Calculated properties

We ran r2SCAN+rVV10 shifted to the HSE06 gap on C<sub>5</sub>H<sub>10</sub>ErNO<sub>8</sub> (P2<sub>1</sub>) and found that its n<sub>∞</sub> is 1.62, its ε<sub>∞</sub> is 2.64, its RI at 589 nm is 1.64, its birefringence in the long-wavelength limit is 0.043, its birefringence at a wavelength of 589 nm is 0.046 and its Abbe number is 58.
We ran r2SCAN shifted to the HSE06 gap on Al<sub>3</sub>LuCaO<sub>7</sub> (P2<sub>1</sub>) and found that its n<sub>∞</sub> is 1.72, its ε<sub>∞</sub> is 2.97, its RI at 589 nm is 1.74, its birefringence in the long-wavelength limit is 0.013, its birefringence at a wavelength of 589 nm is 0.015 and its Abbe number is 56.
When Zr<sub>2</sub>ON<sub>2</sub> (P1) is calculated with r2SCAN shifted to the HSE06 gap, the n<sub>∞</sub> is 2.56, the ε<sub>∞</sub> is 6.55, the RI at 589 nm is 2.69, the birefringence in the long-wavelength limit is 0.033, the birefringence at a wavelength of 589 nm is 0.042 and the Abbe number is 16.
When Ba<sub>4</sub>P<sub>2</sub>Se (I4<sub>1</sub>/amd) is calculated with r2SCAN+rVV10 shifted to the HSE06 gap, the n<sub>∞</sub> is 2.56, the ε<sub>∞</sub> is 6.57, the RI at 589 nm is 3.27, the birefringence in the long-wavelength limit is 0.112, the birefringence at a wavelength of 589 nm is 0.454 and the direct absorption edge (α = 1 μm⁻¹) is 1.82 eV.
We ran r2SCAN shifted to the HSE06 gap on EuBiO2I (P21/m) and found that its n<sub>∞</sub> is 2.31, its ε<sub>∞</sub> is 5.31, its RI at 589 nm is 2.28, its birefringence in the long-wavelength limit is 0.111, its birefringence at a wavelength of 589 nm is 0.117 and its direct absorption edge (α = 1 μm⁻¹) is 1.68 eV.
We ran r2SCAN shifted to the HSE06 gap + SOC on PbCs<sub>4</sub>Cl<sub>6</sub> (R-3c) and found that its n<sub>∞</sub> is 1.73, its ε<sub>∞</sub> is 2.99, its RI at 589 nm is 1.77, its birefringence in the long-wavelength limit is 0.010, its birefringence at a wavelength of 589 nm is 0.011 and its Abbe number is 26.
When TaFeMn<sub>2</sub>O<sub>6</sub> (R3) is calculated with r2SCAN+U shifted to the HSE06 gap, the n<sub>∞</sub> is 2.22, the ε<sub>∞</sub> is 4.92, the RI at 589 nm is 2.35, the birefringence in the long-wavelength limit is 0.067, the birefringence at a wavelength of 589 nm is 0.084 and the Abbe number is 8.2.
We ran r2SCAN+rVV10 shifted to the HSE06 gap on PbBa<sub>3</sub>Cl<sub>8</sub> (I4/mmm) and found that its n<sub>∞</sub> is 1.80, its ε<sub>∞</sub> is 3.25, its RI at 589 nm is 1.84, its birefringence in the long-wavelength limit is 0.000, its birefringence at a wavelength of 589 nm is 0.000 and its Abbe number is 33.
When SnPb<sub>3</sub>Te<sub>4</sub> (Pm-3m) is calculated with r2SCAN+rVV10 shifted to the HSE06 gap, the n<sub>∞</sub> is 5.15, the ε<sub>∞</sub> is 26.5, the RI at 589 nm is 7.59, the direct absorption edge (α = 1 μm⁻¹) is 0.72 eV, the calculated onset energy in excess of the band gap E<sub>g</sub> is 0.36 eV and the direct absorption edge (α = 10 μm⁻¹) is 1.39 eV. Experimentally, Sn0.25Pb0.75Te (alloy, Fm-3m) has an electronic permittivity of 38 (film, 300 K, infrared reflectivity).
We ran r2SCAN+rVV10 shifted to the HSE06 gap on AlLiNa<sub>2</sub>Sb<sub>2</sub> (Ibam) and found that its n<sub>∞</sub> is 2.96, its ε<sub>∞</sub> is 8.79, its RI at 589 nm is 3.63, its birefringence in the long-wavelength limit is 0.189, its birefringence at a wavelength of 589 nm is 0.411 and its direct absorption edge (α = 1 μm⁻¹) is 1.91 eV.
When C<sub>9</sub>H<sub>7</sub>Br<sub>2</sub>NO<sub>2</sub> (Cc) is calculated with r2SCAN+rVV10 shifted to the HSE06 gap, the n<sub>∞</sub> is 1.80, the ε<sub>∞</sub> is 3.25, the RI at 589 nm is 1.85, the birefringence in the long-wavelength limit is 0.269, the birefringence at a wavelength of 589 nm is 0.299 and the Abbe number is 25.
We ran r2SCAN shifted to the HSE06 gap on PaS<sub>2</sub>O<sub>8</sub>Br (P-3m1) and found that its n<sub>∞</sub> is 1.99, its ε<sub>∞</sub> is 3.97, its RI at 589 nm is 2.16, its birefringence in the long-wavelength limit is 0.257, its birefringence at a wavelength of 589 nm is 0.431 and its direct absorption edge (α = 1 μm⁻¹) is 2.65 eV.
We ran r2SCAN+rVV10 shifted to the HSE06 gap on dipotassium hexabromoniobate (I4/mmm) and found that its n<sub>∞</sub> is 1.99, its ε<sub>∞</sub> is 3.95, its RI at 589 nm is 2.06, its birefringence in the long-wavelength limit is 0.124, its birefringence at a wavelength of 589 nm is 0.167 and its direct absorption edge (α = 1 μm⁻¹) is 1.74 eV.
We ran r2SCAN shifted to the HSE06 gap on Zr<sub>3</sub>InF<sub>15</sub> (R-3c) and found that its n<sub>∞</sub> is 1.57, its ε<sub>∞</sub> is 2.48, its RI at 589 nm is 1.58, its birefringence in the long-wavelength limit is 0.002, its birefringence at a wavelength of 589 nm is 0.002 and its Abbe number is 76.
We ran r2SCAN shifted to the HSE06 gap on KNa2TaO4 (I-42m) and found that its n<sub>∞</sub> is 1.67, its ε<sub>∞</sub> is 2.78, its RI at 589 nm is 1.69, its birefringence in the long-wavelength limit is 0.001, its birefringence at a wavelength of 589 nm is 0.001 and its Abbe number is 46.
We ran r2SCAN+rVV10 shifted to the HSE06 gap on C<sub>11</sub>H<sub>18</sub>N<sub>4</sub>S<sub>3</sub> (P2<sub>1</sub>) and found that its n<sub>∞</sub> is 1.83, its ε<sub>∞</sub> is 3.36, its RI at 589 nm is 1.89, its birefringence in the long-wavelength limit is 0.271, its birefringence at a wavelength of 589 nm is 0.310 and its Abbe number is 19.
We ran r2SCAN+rVV10 shifted to the HSE06 gap on AlSr<sub>3</sub>As<sub>3</sub> (Cmce) and found that its n<sub>∞</sub> is 2.80, its ε<sub>∞</sub> is 7.84, its RI at 589 nm is 3.35, its birefringence in the long-wavelength limit is 0.086, its birefringence at a wavelength of 589 nm is 0.316 and its direct absorption edge (α = 1 μm⁻¹) is 1.89 eV.
We ran r2SCAN+rVV10 shifted to the HSE06 gap on AcIn<sub>2</sub>RbBr<sub>6</sub> (R3) and found that its n<sub>∞</sub> is 1.95, its ε<sub>∞</sub> is 3.79, its RI at 589 nm is 2.03, its birefringence in the long-wavelength limit is 0.023, its birefringence at a wavelength of 589 nm is 0.025 and its Abbe number is 16.
When ScRbO<sub>2</sub> (R-3m) is calculated with r2SCAN shifted to the HSE06 gap, the n<sub>∞</sub> is 1.89, the ε<sub>∞</sub> is 3.56, the RI at 589 nm is 1.92, the birefringence in the long-wavelength limit is 0.077, the birefringence at a wavelength of 589 nm is 0.082 and the Abbe number is 40.
We ran r2SCAN shifted to the HSE06 gap on HfMgY<sub>2</sub>O<sub>6</sub> (R3) and found that its n<sub>∞</sub> is 1.92, its ε<sub>∞</sub> is 3.71, its RI at 589 nm is 1.95, its birefringence in the long-wavelength limit is 0.043, its birefringence at a wavelength of 589 nm is 0.046 and its Abbe number is 47.
We ran r2SCAN+U shifted to the HSE06 gap on orthorhombic yttrium manganate (Pnma) and found that its n<sub>∞</sub> is 2.23, its ε<sub>∞</sub> is 4.97, its RI at 589 nm is 2.38, its birefringence in the long-wavelength limit is 0.128, its birefringence at a wavelength of 589 nm is 0.214 and its direct absorption edge (α = 1 μm⁻¹) is 2.68 eV. Experimentally, YMnO3 (hexagonal, P63cm) has a refractive index of 4 (far infrared, 15 to 50 cm-1, far-infrared transmission).
When PbNa<sub>4</sub>Ge<sub>2</sub>Te<sub>6</sub> (C2) is calculated with r2SCAN+rVV10 shifted to the HSE06 gap, the n<sub>∞</sub> is 2.82, the ε<sub>∞</sub> is 7.93, the RI at 589 nm is 3.46, the birefringence in the long-wavelength limit is 0.207, the birefringence at a wavelength of 589 nm is 0.360 and the direct absorption edge (α = 1 μm⁻¹) is 1.86 eV.
When UTl<sub>2</sub>RbCl<sub>8</sub> (P2/m) is calculated with r2SCAN+rVV10 shifted to the HSE06 gap, the n<sub>∞</sub> is 1.92, the ε<sub>∞</sub> is 3.67, the RI at 589 nm is 2.03, the birefringence in the long-wavelength limit is 0.109, the birefringence at a wavelength of 589 nm is 0.338 and the direct absorption edge (α = 1 μm⁻¹) is 2.00 eV.
When ErN₆Tm₅ (C2/m, No. 12) is calculated with r2SCAN shifted to the HSE06 gap, the n<sub>∞</sub> is 2.92, the ε<sub>∞</sub> is 8.51, the RI at 589 nm is 3.06, the birefringence in the long-wavelength limit is 0.000, the birefringence at a wavelength of 589 nm is 0.002 and the direct absorption edge (α = 1 μm⁻¹) is 1.55 eV.
We ran r2SCAN shifted to the HSE06 gap on La2SeSF2 (P4mm) and found that its n<sub>∞</sub> is 2.36, its ε<sub>∞</sub> is 5.55, its RI at 589 nm is 2.49, its birefringence in the long-wavelength limit is 0.152, its birefringence at a wavelength of 589 nm is 0.205 and its direct absorption edge (α = 1 μm⁻¹) is 2.79 eV.
We ran r2SCAN shifted to the HSE06 gap on AlIn<sub>2</sub>F<sub>9</sub> (P321) and found that its n<sub>∞</sub> is 1.38, its ε<sub>∞</sub> is 1.91, its RI at 589 nm is 1.39, its birefringence in the long-wavelength limit is 0.004, its birefringence at a wavelength of 589 nm is 0.004 and its Abbe number is 90.
We ran r2SCAN shifted to the HSE06 gap on PdBi<sub>2</sub>O<sub>4</sub> (P4/ncc) and found that its n<sub>∞</sub> is 2.39, its ε<sub>∞</sub> is 5.71, its RI at 589 nm is 2.53, its birefringence in the long-wavelength limit is 0.002, its birefringence at a wavelength of 589 nm is 0.049 and its direct absorption edge (α = 1 μm⁻¹) is 2.54 eV.
We ran r2SCAN shifted to the HSE06 gap on PdLaF<sub>6</sub> (Fm-3m) and found that its n<sub>∞</sub> is 1.56, its ε<sub>∞</sub> is 2.45, its RI at 589 nm is 1.67, its direct absorption edge (α = 1 μm⁻¹) is 2.37 eV, its calculated onset energy in excess of the band gap E<sub>g</sub> is 0.27 eV and its direct absorption edge (α = 10 μm⁻¹) is 2.55 eV.
When C<sub>16</sub>H<sub>14</sub> (C2/c) is calculated with r2SCAN+rVV10 shifted to the HSE06 gap, the n<sub>∞</sub> is 1.73, the ε<sub>∞</sub> is 2.99, the RI at 589 nm is 1.75, the birefringence in the long-wavelength limit is 0.020, the birefringence at a wavelength of 589 nm is 0.022 and the Abbe number is 59.
We ran r2SCAN+rVV10 shifted to the HSE06 gap on PbTl<sub>2</sub>Po<sub>2</sub> (R-3m) and found that its n<sub>∞</sub> is 5.07, its ε<sub>∞</sub> is 25.7, its RI at 589 nm is 5.73, its birefringence in the long-wavelength limit is 0.311, its birefringence at a wavelength of 589 nm is 0.120 and its direct absorption edge (α = 1 μm⁻¹) is 1.14 eV.
When Cs2Cd2Te2S (C2/m) is calculated with r2SCAN+rVV10 shifted to the HSE06 gap, the n<sub>∞</sub> is 2.31, the ε<sub>∞</sub> is 5.34, the RI at 589 nm is 2.52, the birefringence in the long-wavelength limit is 0.098, the birefringence at a wavelength of 589 nm is 0.173 and the direct absorption edge (α = 1 μm⁻¹) is 2.61 eV.
We ran r2SCAN shifted to the HSE06 gap on PuNH (F-43m) and found that its n<sub>∞</sub> is 3.89, its ε<sub>∞</sub> is 15.1, its RI at 589 nm is 2.59, its direct absorption edge (α = 1 μm⁻¹) is 0.69 eV, its calculated onset energy in excess of the band gap E<sub>g</sub> is 0.16 eV and its direct absorption edge (α = 10 μm⁻¹) is 0.91 eV.